Experiment gives PbO (P4/nmm) a volume of 19.67 Å³/atom (182 K, diffraction). Within rev-vdW-DF2, orthorhombic lead(II) oxide (Cmce, No. 64) is found to have a mean atomic volume of 22 Å³ per atom.